{"formula": "MnCo2Ge", "sg": "Fm-3m", "case": "+1.5% biaxial strain in the (001) plane", "experiment": "unstrained MnCo2Ge (Fm-3m): saturation moment per atom 1.232 μB", "xc": "DFT (LDA)", "total magnetic moment per atom [μB per atom]": 1.2}
{"formula": "UMn2Ge2", "sg": "I4/mmm", "case": "+3.6% biaxial strain in the (001) plane", "experiment": "unstrained UMn2Ge2 (I4/mmm): saturation moment per atom 1.23 μB (single crystal, pulsed-field magnetisation along the easy c axis)", "xc": "PBEsol+SOC", "remark": "doubtful: the run may have ended in a false, metastable or unconverged electronic or spin state", "total magnetic moment per atom [μB per atom]": 0.8}
{"formula": "Fe6BP2", "sg": "P-62m, #189", "case": "ferromagnetic", "xc": "AM05", "total magnetic moment per atom [μB per atom]": 1.3}
{"formula": "TaMoCo intermetallic", "sg": "I4mm, #107", "xc": "DFT-HSE06", "total magnetic moment per atom [μB per atom]": 0.8}